{"formula": "WTa8", "sg": "No. 139", "case": "(100) slab, 19.6 Å film", "xc": "DFT-HSE06", "calculated band gap [eV]": 0.00}
{"formula": "InNiSc2", "sg": "No. 123", "xc": "DFT (LDA)", "density of states within about 0.4 eV of the Fermi level [states/eV per atom]": 0.714}
{"formula": "SnVS3Te", "sg": "No. 156", "case": "neutral S_Sn defect, 24-atom cell", "xc": "r2SCAN+D3(BJ)", "mean outward shift of the defect site's first shell of neighbours [Å]": -0.083, "largest shift of a host atom [Å]": 0.093}
{"formula": "CuPt3Ca2As4", "sg": "No. 115", "case": "neutral Va_As defect (site 1 of 3), 30-atom cell, from the pure elements", "xc": "DFT-HSE06", "remark": "doubtful: it includes the strain energy of another functional's geometry", "formation energy [eV]": 0.82}
{"formula": "orthorhombic perovskite BTO", "xc": "DFT-r2SCAN", "lattice constant a [Å]": 3.963, "lattice constant b [Å]": 5.716, "lattice constant c [Å]": 5.748, "lab value": "a = 3.99, b = 5.669, c = 5.682 Å (diffraction, on the paper's own axes)"}
{"formula": "Au3Cu5Sn8", "sg": "P3m1", "case": "neutral Cu vacancy (site 4 of 5), 48-atom cell, from the pure elements", "xc": "SevenNet-0 (machine-learned potential)", "formation energy [eV]": 0.24}
{"formula": "Ni2ScLaSi2", "sg": "No. 164", "case": "(11-20) slab, 8.2 Å film", "xc": "DFT-HSE06", "density of states within about 0.2 eV of the Fermi level [states/eV per atom]": 0.262}
{"formula": "ilmenite magnesium metatitanate", "case": "Si_Mg defect, 1 in 8", "xc": "DFT-r2SCAN", "substitution energy [eV]": 3.38}
{"formula": "AlAuTa", "sg": "No. 129", "xc": "DFT-r2SCAN", "formation energy [eV/atom]": -0.26}
{"formula": "ZnAgPd2", "sg": "No. 225", "case": "Pt_Pd defect, 1 in 16", "xc": "MACE-MPA-0 (machine-learned potential)", "substitution energy [eV]": 0.18}
{"formula": "AlZn2AgS4", "sg": "No. 121", "xc": "DFT-r2SCAN", "elastic constant C33 [GPa]": 97.93, "elastic constant C44 [GPa]": 39.19, "Poisson's ratio (Hill average)": 0.333, "longitudinal speed of sound in a polycrystal [km/s]": 5.326, "transverse speed of sound in a polycrystal [km/s]": 2.665, "elastic Debye temperature [K]": 326.0}
{"formula": "PtAu", "sg": "P4/nmm", "case": "(101) surface, 10.6 Å film", "xc": "HSE12s", "work function [eV]": 5.28}
{"formula": "Al4Ni2CoIr", "sg": "No. 107", "case": "(100) slab, 10.0 Å film", "xc": "DFT-r2SCAN", "surface energy [J/m2]": 1.97}
{"formula": "Ba2SiSe2S3", "sg": "Cm", "xc": "AM05", "calculated band gap [eV]": 0.83}
{"formula": "PtNi5Fe4V2", "sg": "No. 107", "xc": "DFT-PBEsol", "volume [Å³/atom]": 11.4}
{"formula": "Pt3RuY4", "sg": "No. 123", "case": "Hf_Y defect (14-fold site), 1 in 16", "xc": "rMS-RPBEl", "density of states within about 0.4 eV of the Fermi level [states/eV per atom]": 0.445}
{"formula": "Al6PtSr", "sg": "No. 123", "case": "neutral Sr_i defect, 32-atom cell", "xc": "DFT-r2SCAN", "largest shift of a host atom [Å]": 0.262}
{"formula": "GaCd2CuS4", "sg": "No. 8", "case": "Sn_Ga defect, 1 in 4", "xc": "BEEF-vdW", "remark": "doubtful: it includes the strain energy of another functional's geometry", "substitution energy [eV]": 1.02}
{"formula": "SnAgLa3S7", "sg": "No. 173", "case": "As_S defect (site 3 of 3), 1 in 28", "xc": "r2SCAN+D3(BJ)", "remark": "doubtful: it includes the strain energy of another functional's geometry", "substitution energy [eV]": 2.86}
{"formula": "Ta2MoAlN2", "sg": "P4/nmm", "case": "Ga substituting for Al, 1 in 8", "xc": "r2SCAN+rVV10", "remark": "doubtful: it includes the strain energy of another functional's geometry", "substitution energy [eV]": 0.41}
{"formula": "RhYMg", "sg": "No. 189", "case": "(10-10) slab, 6.3 Å film", "xc": "DFT-PBEsol", "density of states within about 0.2 eV of the Fermi level [states/eV per atom]": 0.406}
{"formula": "Zn3Be2SSe4", "sg": "No. 119", "xc": "HLE16", "mean electron effective mass [m_e]": 0.25}
{"formula": "SnAg2BeS4", "sg": "No. 121", "case": "Si_Sn defect, 1 in 4", "xc": "DFT-r2SCAN", "lattice constant a [Å]": 5.182, "lattice constant c [Å]": 12.29, "mean distance from the doped site to its 4 nearest neighbours [Å]": 2.165, "change in volume per atom [%]": -2.499}
{"formula": "Cu2AgMg", "sg": "No. 139", "case": "(100) slab, 9.6 Å film", "xc": "DFT-PBEsol", "density of states within about 0.2 eV of the Fermi level [states/eV per atom]": 0.427}
{"formula": "SnPb4SSe4", "sg": "No. 160", "xc": "DFT-HSE06", "calculated widest gap near the Fermi level [eV]": 0.531, "calculated gap between filled and empty levels [eV]": 0.531}
{"formula": "Ru5Ti4Si", "sg": "No. 123", "case": "(110) slab, 8.6 Å film", "xc": "DFT-PBEsol", "remark": "doubtful", "density of states within about 0.2 eV of the Fermi level [states/eV per atom]": 0.600}
{"formula": "Sn2Ni3Zr2", "sg": "No. 160", "xc": "DFT-HSE06", "remark": "doubtful: it includes the strain energy of another functional's geometry", "formation energy [eV/atom]": -0.65}
{"formula": "BiIn2Sb3", "sg": "No. 187", "xc": "DFT-PBEsol", "formation energy [eV/atom]": 0.06}
{"formula": "AlV5", "sg": "No. 65", "case": "(100) slab, 4.3 Å film", "xc": "r2SCAN+D3(BJ)-ATM", "work function [eV]": 4.86}
{"formula": "AlIn3As4", "sg": "No. 38", "case": "neutral In_Al defect, 32-atom cell, from the pure elements", "xc": "MACE-MPA-0 (machine-learned potential)", "formation energy [eV]": 0.33}
{"formula": "MAX-phase niobium gallium carbide", "case": "W_Nb defect, 1 in 16", "xc": "DFT-PBEsol", "density of states within about 0.4 eV of the Fermi level [states/eV per atom]": 0.403}
{"formula": "CdPbI4", "sg": "No. 12", "xc": "r2SCAN+D3(BJ)", "volume [Å³/atom]": 39.8}